Simulation summary

1. Li10Ca4CdSi5S20 [I222]: r2SCAN+rVV10 calculated band gap E_g 2.01 eV
2. KAl3O5 [P212121]: HSE06 calculated band gap E_g 5.75 eV
3. Pb2BeSi2O7 [C2/c]: DD-r2SCANH with spin-orbit coupling calculated band gap E_g 5.31 eV
4. Mg2Ta2Mo3N8 [Cmcm]: r²SCAN calculated band gap E_g 0.45 eV
5. MgHgTe2 [R-3m]: HSE06 calculated band gap E_g 1.23 eV
6. PrTiO3 [Pnma]: HSE06 (remark: 4f levels left out) calculated band gap E_g 1.85 eV
7. Rb2O [P-3m1]: r2SCAN+rVV10 calculated band gap E_g 1.07 eV
8. HgBeSe2 [I-42d]: HSE06 calculated band gap E_g 1.86 eV
9. Cs3MgI5 [I4/mcm]: HSE06 calculated band gap E_g 4.51 eV
10. BaAc6Sb4Te2Se [I4/mmm]: r2SCAN+rVV10 calculated band gap E_g 0.00 eV
11. Y2Te5O13 [P-1]: r2SCAN+rVV10 calculated band gap E_g 3.39 eV
12. Be2SiO4 [I-42d]: DD-r2SCANH calculated band gap E_g 10.23 eV [measured: Be2SiO4 (R-3): band gap = 8.5 eV (single crystal, 300 K, estimate from VUV reflection and luminescence excitation spectra)]
13. Al3BC [Pnma]: GW (G₀W₀@r2SCAN) calculated band gap E_g 1.11 eV
14. Cu2BeGeS4 [I-42m]: HSE06 calculated band gap E_g 1.55 eV
15. BaSrSn [Pnma]: HSE06 calculated band gap E_g 0.43 eV
16. FrGeCl3 [Pm-3m]: HSE06 calculated band gap E_g 1.36 eV